Within a learned potential, on a structure that the potential relaxed and DFT didn't, Si4CN4 (No. 217) is found to have a volume of the MLFF-optimized structure without DFT optimization of 11.26 Å³/atom, a MLIP formation energy (MLIP-relaxed structure, no DFT relaxation) of -0.960 eV/atom and a ΔE_MLIP vs. competing phases (MLIP-relaxed, not DFT-relaxed) of 93 meV per atom.
Within a learned potential, on a structure that the potential relaxed and DFT didn't, BaSiS3 (No. 194) is found to have a volume of the MLFF-optimized structure without DFT optimization of 21.62 Å³/atom, a MLIP formation energy (MLIP-relaxed structure, no DFT relaxation) of -1.404 eV/atom and a ΔE_MLIP vs. competing phases (MLIP-relaxed, not DFT-relaxed) of 197 meV per atom.
Na4In5Sn29 (F-43m) was studied in a learned potential, on a structure that the potential relaxed and DFT didn't, where its volume of the MLFF-optimized structure without DFT optimization equals 35.09 Å³/atom, its MLIP formation energy (MLIP-relaxed structure, no DFT relaxation) equals -0.004 eV/atom and its ΔE_MLIP vs. competing phases (MLIP-relaxed, not DFT-relaxed) equals 72 meV per atom.
Within a learned potential, on a structure that the potential relaxed and DFT didn't, LiNb2Zn2 (I4/mmm) is found to have a volume of the MLFF-optimized structure without DFT optimization of 16.71 Å³/atom, a MLIP formation energy (MLIP-relaxed structure, no DFT relaxation) of 0.078 eV/atom and a ΔE_MLIP vs. competing phases (MLIP-relaxed, not DFT-relaxed) of 207 meV per atom.
Within a learned potential, on a structure that the potential relaxed and DFT didn't, Re2Pt (No. 63) is found to have a volume of the MLFF-optimized structure without DFT optimization of 14.54 Å³/atom, a MLIP formation energy (MLIP-relaxed structure, no DFT relaxation) of -0.167 eV/atom and a ΔE_MLIP vs. competing phases (MLIP-relaxed, not DFT-relaxed) of 44 meV per atom.
TmPt2In (No. 225) was studied in a learned potential, on a structure that the potential relaxed and DFT didn't, where its volume of the MLFF-optimized structure without DFT optimization equals 18.42 Å³/atom, its MLIP formation energy (MLIP-relaxed structure, no DFT relaxation) equals -0.954 eV/atom and its ΔE_MLIP vs. competing phases (MLIP-relaxed, not DFT-relaxed) equals 46 meV per atom.
ZnPd2PtO4 (No. 10) was studied in a learned potential, on a structure that the potential relaxed and DFT didn't, where its volume of the MLFF-optimized structure without DFT optimization equals 11.95 Å³/atom, its MLIP formation energy (MLIP-relaxed structure, no DFT relaxation) equals -0.760 eV/atom and its ΔE_MLIP vs. competing phases (MLIP-relaxed, not DFT-relaxed) equals 115 meV per atom.
BaZn6P2 (No. 123) was studied in a learned potential, on a structure that the potential relaxed and DFT didn't, where its volume of the MLFF-optimized structure without DFT optimization equals 18.14 Å³/atom, its MLIP formation energy (MLIP-relaxed structure, no DFT relaxation) equals -0.334 eV/atom and its ΔE_MLIP vs. competing phases (MLIP-relaxed, not DFT-relaxed) equals 126 meV per atom.
LiHfO (No. 166) was studied in a learned potential, on a structure that the potential relaxed and DFT didn't, where its volume of the MLFF-optimized structure without DFT optimization equals 11.61 Å³/atom, its MLIP formation energy (MLIP-relaxed structure, no DFT relaxation) equals -1.960 eV/atom and its ΔE_MLIP vs. competing phases (MLIP-relaxed, not DFT-relaxed) equals 124 meV per atom.
Li2Hf2NbN4 (No. 166) was studied in a learned potential, on a structure that the potential relaxed and DFT didn't, where its volume of the MLFF-optimized structure without DFT optimization equals 10.35 Å³/atom, its MLIP formation energy (MLIP-relaxed structure, no DFT relaxation) equals -1.408 eV/atom and its ΔE_MLIP vs. competing phases (MLIP-relaxed, not DFT-relaxed) equals 45 meV per atom.
Within a learned potential, on a structure that the potential relaxed and DFT didn't, CaNiZnSi (No. 63) is found to have a volume of the MLFF-optimized structure without DFT optimization of 17.74 Å³/atom, a MLIP formation energy (MLIP-relaxed structure, no DFT relaxation) of -0.450 eV/atom and a ΔE_MLIP vs. competing phases (MLIP-relaxed, not DFT-relaxed) of 33 meV per atom.
Within a learned potential, on a structure that the potential relaxed and DFT didn't, BiAlO3 (No. 162) is found to have a volume of the MLFF-optimized structure without DFT optimization of 18.26 Å³/atom, a MLIP formation energy (MLIP-relaxed structure, no DFT relaxation) of -2.279 eV/atom and a ΔE_MLIP vs. competing phases (MLIP-relaxed, not DFT-relaxed) of 72 meV per atom.
Within a learned potential, on a structure that the potential relaxed and DFT didn't, ErNb4C5 (No. 12) is found to have a volume of the MLFF-optimized structure without DFT optimization of 11.65 Å³/atom, a MLIP formation energy (MLIP-relaxed structure, no DFT relaxation) of -0.663 eV/atom and a ΔE_MLIP vs. competing phases (MLIP-relaxed, not DFT-relaxed) of -7 meV per atom.
Li4CN2F2 (No. 2) was studied in a learned potential, on a structure that the potential relaxed and DFT didn't, where its volume of the MLFF-optimized structure without DFT optimization equals 10.52 Å³/atom, its MLIP formation energy (MLIP-relaxed structure, no DFT relaxation) equals -1.761 eV/atom and its ΔE_MLIP vs. competing phases (MLIP-relaxed, not DFT-relaxed) equals 67 meV per atom.
Ge2Ir2Si2S5 (No. 36) was studied in a learned potential, on a structure that the potential relaxed and DFT didn't, where its volume of the MLFF-optimized structure without DFT optimization equals 17.24 Å³/atom, its MLIP formation energy (MLIP-relaxed structure, no DFT relaxation) equals -0.627 eV/atom and its ΔE_MLIP vs. competing phases (MLIP-relaxed, not DFT-relaxed) equals 48 meV per atom.
Within a learned potential, on a structure that the potential relaxed and DFT didn't, Ca2TiS4 (No. 62) is found to have a volume of the MLFF-optimized structure without DFT optimization of 25.33 Å³/atom, a MLIP formation energy (MLIP-relaxed structure, no DFT relaxation) of -1.936 eV/atom and a ΔE_MLIP vs. competing phases (MLIP-relaxed, not DFT-relaxed) of 75 meV per atom.
CsRu2Pt2As3 (No. 99) was studied in a learned potential, on a structure that the potential relaxed and DFT didn't, where its volume of the MLFF-optimized structure without DFT optimization equals 20.69 Å³/atom, its MLIP formation energy (MLIP-relaxed structure, no DFT relaxation) equals -0.275 eV/atom and its ΔE_MLIP vs. competing phases (MLIP-relaxed, not DFT-relaxed) equals 137 meV per atom.
Within a learned potential, on a structure that the potential relaxed and DFT didn't, Cs2PdBi6 (P-6) is found to have a volume of the MLFF-optimized structure without DFT optimization of 38.15 Å³/atom, a MLIP formation energy (MLIP-relaxed structure, no DFT relaxation) of -0.173 eV/atom and a ΔE_MLIP vs. competing phases (MLIP-relaxed, not DFT-relaxed) of 179 meV per atom.
Within a learned potential, on a structure that the potential relaxed and DFT didn't, YCO3 (No. 12) is found to have a volume of the MLFF-optimized structure without DFT optimization of 11.60 Å³/atom, a MLIP formation energy (MLIP-relaxed structure, no DFT relaxation) of -2.703 eV/atom and a ΔE_MLIP vs. competing phases (MLIP-relaxed, not DFT-relaxed) of 104 meV per atom.
Cs2PtGe (Cmcm) was studied in a learned potential, on a structure that the potential relaxed and DFT didn't, where its volume of the MLFF-optimized structure without DFT optimization equals 48.74 Å³/atom, its MLIP formation energy (MLIP-relaxed structure, no DFT relaxation) equals -0.239 eV/atom and its ΔE_MLIP vs. competing phases (MLIP-relaxed, not DFT-relaxed) equals 11 meV per atom.
YPd2Cd3 (No. 191) was studied in a learned potential, on a structure that the potential relaxed and DFT didn't, where its volume of the MLFF-optimized structure without DFT optimization equals 20.00 Å³/atom, its MLIP formation energy (MLIP-relaxed structure, no DFT relaxation) equals -0.501 eV/atom and its ΔE_MLIP vs. competing phases (MLIP-relaxed, not DFT-relaxed) equals 71 meV per atom.
Within a learned potential, on a structure that the potential relaxed and DFT didn't, Y2Ti4O11 (No. 5) is found to have a volume of the MLFF-optimized structure without DFT optimization of 11.22 Å³/atom, a MLIP formation energy (MLIP-relaxed structure, no DFT relaxation) of -3.447 eV/atom and a ΔE_MLIP vs. competing phases (MLIP-relaxed, not DFT-relaxed) of 89 meV per atom.
Within a learned potential, on a structure that the potential relaxed and DFT didn't, Zn2TeCl2O3 (No. 11) is found to have a volume of the MLFF-optimized structure without DFT optimization of 16.95 Å³/atom, a MLIP formation energy (MLIP-relaxed structure, no DFT relaxation) of -1.439 eV/atom and a ΔE_MLIP vs. competing phases (MLIP-relaxed, not DFT-relaxed) of 25 meV per atom. When Zn2TeCl2O3 (Pccn) is measured, the volume is 19.34 Å³/atom (123 K, diffraction).
NbP5O15 (C2) was studied in a learned potential, on a structure that the potential relaxed and DFT didn't, where its volume of the MLFF-optimized structure without DFT optimization equals 13.52 Å³/atom, its MLIP formation energy (MLIP-relaxed structure, no DFT relaxation) equals -2.365 eV/atom and its ΔE_MLIP vs. competing phases (MLIP-relaxed, not DFT-relaxed) equals 54 meV per atom.
Within a learned potential, on a structure that the potential relaxed and DFT didn't, LaRh2Zn2 (No. 139) is found to have a volume of the MLFF-optimized structure without DFT optimization of 18.35 Å³/atom, a MLIP formation energy (MLIP-relaxed structure, no DFT relaxation) of -0.532 eV/atom and a ΔE_MLIP vs. competing phases (MLIP-relaxed, not DFT-relaxed) of 93 meV per atom.
Li5BeInB3 (No. 25) was studied in a learned potential, on a structure that the potential relaxed and DFT didn't, where its volume of the MLFF-optimized structure without DFT optimization equals 13.37 Å³/atom, its MLIP formation energy (MLIP-relaxed structure, no DFT relaxation) equals -0.019 eV/atom and its ΔE_MLIP vs. competing phases (MLIP-relaxed, not DFT-relaxed) equals 204 meV per atom.
Within a learned potential, on a structure that the potential relaxed and DFT didn't, CaBeAl2B (No. 107) is found to have a volume of the MLFF-optimized structure without DFT optimization of 14.63 Å³/atom, a MLIP formation energy (MLIP-relaxed structure, no DFT relaxation) of -0.145 eV/atom and a ΔE_MLIP vs. competing phases (MLIP-relaxed, not DFT-relaxed) of 120 meV per atom.
Within a learned potential, on a structure that the potential relaxed and DFT didn't, LaRuC2 (No. 38) is found to have a volume of the MLFF-optimized structure without DFT optimization of 14.95 Å³/atom, a MLIP formation energy (MLIP-relaxed structure, no DFT relaxation) of -0.187 eV/atom and a ΔE_MLIP vs. competing phases (MLIP-relaxed, not DFT-relaxed) of 56 meV per atom.
Within a learned potential, on a structure that the potential relaxed and DFT didn't, Ti2Sb2N (No. 164) is found to have a volume of the MLFF-optimized structure without DFT optimization of 17.73 Å³/atom, a MLIP formation energy (MLIP-relaxed structure, no DFT relaxation) of -0.875 eV/atom and a ΔE_MLIP vs. competing phases (MLIP-relaxed, not DFT-relaxed) of 125 meV per atom.
Nb6RhIn (No. 200) was studied in a learned potential, on a structure that the potential relaxed and DFT didn't, where its volume of the MLFF-optimized structure without DFT optimization equals 17.55 Å³/atom, its MLIP formation energy (MLIP-relaxed structure, no DFT relaxation) equals -0.166 eV/atom and its ΔE_MLIP vs. competing phases (MLIP-relaxed, not DFT-relaxed) equals 25 meV per atom.
Within a learned potential, on a structure that the potential relaxed and DFT didn't, Sr3Pd2P3 (No. 166) is found to have a volume of the MLFF-optimized structure without DFT optimization of 23.38 Å³/atom, a MLIP formation energy (MLIP-relaxed structure, no DFT relaxation) of -0.989 eV/atom and a ΔE_MLIP vs. competing phases (MLIP-relaxed, not DFT-relaxed) of 108 meV per atom.
HfZrCu (No. 69) was studied in a learned potential, on a structure that the potential relaxed and DFT didn't, where its volume of the MLFF-optimized structure without DFT optimization equals 18.66 Å³/atom, its MLIP formation energy (MLIP-relaxed structure, no DFT relaxation) equals -0.083 eV/atom and its ΔE_MLIP vs. competing phases (MLIP-relaxed, not DFT-relaxed) equals 51 meV per atom.